Computed values

Experiment gives Si2W (I4/mmm) a formation enthalpy of -93.5 kJ/mol, or -0.323 eV/atom (298 K). PBE gives α-Si2W a heat of formation of -0.34 eV per atom.
MACE-MPA-0 (machine-learned potential) predicts that the Mg-Y-Ag compound MgYAg in P-62m has a heat of formation of -0.30 eV per atom.
r2SCAN gives YAuGe in P63mc (remark: doubtful: it includes the strain energy of another functional's geometry) a heat of formation of -0.93 eV per atom.
Experimentally, NaO3Ta (orthorhombic perovskite, Pnma) has a formation enthalpy of -1378 kJ/mol, or -2.856 eV/atom (powder, 298 K, oxide melt solution calorimetry with thermochemical cycle). PBEsol predicts that tetragonal perovskite NaO3Ta (remark: doubtful: it includes the strain energy of another functional's geometry) has a heat of formation of -2.67 eV per atom.